Computed values

* In2Ti3 (space group R-3m, rhombohedral), (10-11) surface, 7.8 Å film: HISS calculated energy gap 0.00 eV
* Cu2NiCo (space group R3m, rhombohedral), (11-20) surface, 3.7 Å film: HISS calculated energy gap 0.00 eV
* BaCuMnSe3 (space group Cmcm), (110) surface, 7.6 Å film: optB88-vdW calculated energy gap 0.00 eV
* CdMgSeTe (space group Cc, monoclinic), (010) surface, 8.8 Å film: HSE06 hybrid DFT calculated energy gap 2.84 eV
* YbRu2Ge2 (space group I4/mmm), (100) surface, 10.5 Å film: DFT (PBEsol) calculated energy gap 0.00 eV
* NbRb2O3F, thin film exposing the (100) face, about 10 Å thick, with Na for the outermost Rb: HSEsol calculated energy gap 2.35 eV
* TaLi3O4 (space group C2/m, monoclinic): HSE06 hybrid DFT calculated energy gap 4.34 eV; vs expt.: TaLi3O4 (alloy, Fm-3m): band gap = 4.65 eV
* Zn5Te2SSe2 (space group P1, triclinic): GW (G0W0@PBEsol) calculated energy gap 2.40 eV
* YNiZn3 (space group P21/m), (001) surface, 13.0 Å film: HSE06 hybrid DFT calculated energy gap 0.00 eV
* MnCrSb2O8 (space group Cmmm, orthorhombic), (010) surface, 9.9 Å film: HSE12s (remark: not the ground state) calculated energy gap 3.02 eV
* TiCo (space group Cmcm), (001) surface, 4.0 Å film: HSE12 calculated energy gap 0.00 eV; vs expt.: bulk TiCo (Pm-3m): band gap = 0 eV (a metal, no gap)
* RaPtBr2Cl4 (space group C2): DD-r2SCANH calculated energy gap 3.23 eV
* NiCa6Sb2 (space group P-62m, hexagonal): DFT-LDA calculated energy gap 0.00 eV
* FeSc6Se2 (space group P-62m, hexagonal), (10-10) surface, 12.7 Å film: HISS calculated energy gap 0.00 eV
* IrCaSr2 (space group Pnma, orthorhombic), (010) surface, 4.8 Å film: HSE06 hybrid DFT calculated energy gap 0.00 eV
* GaInS3 (space group Cmc21, orthorhombic): HSEsol calculated energy gap 2.68 eV; vs expt.: GaInS3 (P61): band gap = 2.73 eV (imaging spectroscopic ellipsometry)